First-principles data

At the r2SCAN meta-GGA level, HgSeTe₇Zn₇ (space group Pm) (under uniaxial strain of -1% in the [001] direction) shows a hole eff. mass (directional harmonic avg.) of 0.271 m_0, a strain energy E_s of 0.774 meV/atom and a uniaxial stress (+ tensile, − compressive) of -0.841 GPa.
According to DFT (PBE), CInNTi (space group P4/mmm) has a D(E) averaged from about 0.2 eV below to about 0.2 eV above E_F of 0.324 states/eV per atom and an average v_F of 5.173 10⁵ m/s.
According to r2SCAN meta-GGA, zinc-blende HgSe (space group F-43m) has a speed of sound (longitudinal, polycrystalline) of 2.953 km s⁻¹, a polycrystalline transverse sound velocity of 1.325 km s⁻¹ and a Debye characteristic temperature from elastic data of 143.6 K. In the lab, it shows a Debye temperature of 151 K.
At the DFT (PBEsol) level, AgI₆K₂W (space group Fm3̄m) shows a V/N of 36.2 Å³/atom.
At the DFT (PBE) level, BInP₂ (space group P4̄m2) (remark: without LO-TO splitting) shows a maximum zone-center phonon frequency (no LO-TO splitting) of 628 1/cm.
At the DFT (PBEsol) level, LiMnO₄Rh (space group Imma) (under uniaxial strain of -2% in the [100] direction) shows a length of lattice vector a of 5.602 Å, a b-axis lattice constant of 6.091 Å, a lattice constant c of 8.245 Å, a crystal density of 5.401 g/cc, a ⟨d_NN⟩ of 1.922 Å and a smallest first-neighbour distance of manganese of 1.897 Å.
According to DFT (PBEsol), CGe₉ (space group Cm) has a D(E) averaged from about 0.2 eV below to about 0.2 eV above E_F of 0.068 states/eV per atom.
According to DFT (PBE), CMoNTi (space group P3m1) (under uniaxial strain of -1% in the [0001] direction) has a mean strain normal to the load axis of 0.384 %.
According to SevenNet-0 (machine-learned potential), As₄In₅P (space group I4̄) ((001) in-plane biaxial strain of +1%) has a lowest q = 0 optical phonon frequency ν_opt (minus sign if imaginary) of 58.88 1/cm.
At the SCAN level, Ga8N5P3 (space group P3m1) shows a D(E) averaged from about 0.4 eV below to about 0.4 eV above E_F of 0.255 states/eV per atom.
According to DFT (PBE), LiNaNb₂O₆ (space group R3) has a length of lattice vector a of 5.401 Å, a lattice constant c of 14.02 Å, a crystal density of 4.385 g/cc, a ⟨d_NN⟩ of 1.961 Å, a smallest first-neighbour distance of sodium of 2.336 Å and a longest Na bond length in the first coordination shell of 2.524 Å.
According to DFT (PBEsol), Ti3C2Ge (space group P63/mmc) (+1.5% biaxial strain in the (0001) plane, other dimensions held) has a ⟨d_NN⟩ of 2.219 Å, a smallest first-neighbour distance of carbon of 2.090 Å and a longest C bond length in the first coordination shell of 2.198 Å.
According to DFT (PBE), TlAg3Se2 (space group C2/m) (-0.8% biaxial strain in the (001) plane) has a V/N of 24.5 Å³/atom.
At the SevenNet-0 (machine-learned potential) level, HfMo₄NbRu₂ (space group P4/mmm) shows a shear modulus (VRH average) of 21.58 GPa, an isotropic Young's modulus in the Voigt–Reuss–Hill (VRH) scheme of 62.79 GPa, a C11 of 278.2 GPa, a C12 of 188.7 GPa, a C13 of 224.8 GPa and a C33 of 244.0 GPa.
At the PET-OMat-S (machine-learned potential) level, Cl₇Ga₄ (space group R3̄m) (external pressure of 2 GPa) shows a V/N of 25.6 Å³/atom.
According to DFT (PBE), rock-salt YN (space group Fm-3m) has a shear modulus (VRH average) of 120.9 GPa, an isotropic Young's modulus in the Voigt–Reuss–Hill (VRH) scheme of 289.5 GPa, a C11 of 314.5 GPa, a C12 of 81.61 GPa and a C44 of 124.0 GPa.
At the DFT (PBEsol) level, Ti4CN3 (space group P4/mmm) shows a D(E) averaged from about 0.2 eV below to about 0.2 eV above E_F of 0.399 states/eV per atom.
According to DFT (PBEsol), AlCd₂ (space group I4/mmm) (lattice parameters set to AlAu₂ values) (remark: without LO-TO splitting) has a maximum zone-center phonon frequency (no LO-TO splitting) of 264 1/cm.
At the PBE+U level, Nb₂NiO₈Sn (space group C2/m) ((001) in-plane biaxial strain of +0.5%) shows a hole eff. mass (directional harmonic avg.) of 1.473 m_0 and a maximum atom-resolved spin moment of 1.747 Bohr magnetons.
According to DFT (PBE), GaO₄TlZn (space group R3m) (external pressure of 1.5 GPa) has a computed E_g^dir of 0.514 eV.
At the PBE+D3(BJ) level, CdI2-type NiTe₂ shows a length of lattice vector a of 3.837 Å, a lattice constant c of 5.121 Å, a crystal density of 7.984 g/cc, a ⟨d_NN⟩ of 2.575 Å, a smallest first-neighbour distance of tellurium of 2.575 Å and a longest Te bond length in the first coordination shell of 2.575 Å. When it is measured, a = 3.86, c = 5.3 Å (CdI2 type (C6)) and the density is 7.575 g/cm³ (hexagonal, 300 K).
According to MACE-MPA-0 (machine-learned potential), C₂MoTa (space group R3̄m) has a V/N of 10.9 Å³/atom.
According to DFT (PBEsol), Al₃As₅In₃P (space group Cm) has a ΔH_f of -0.31 eV/atom.
At the DFT (PBE) level, CdO₃Sn (space group C2/m) (under uniaxial strain of +1.2% in the [010] direction) shows a computed energy band gap of 0.69 eV. Experiment gives unstrained CdO3Sn (Pnma) a band gap of 3.0 eV (powder).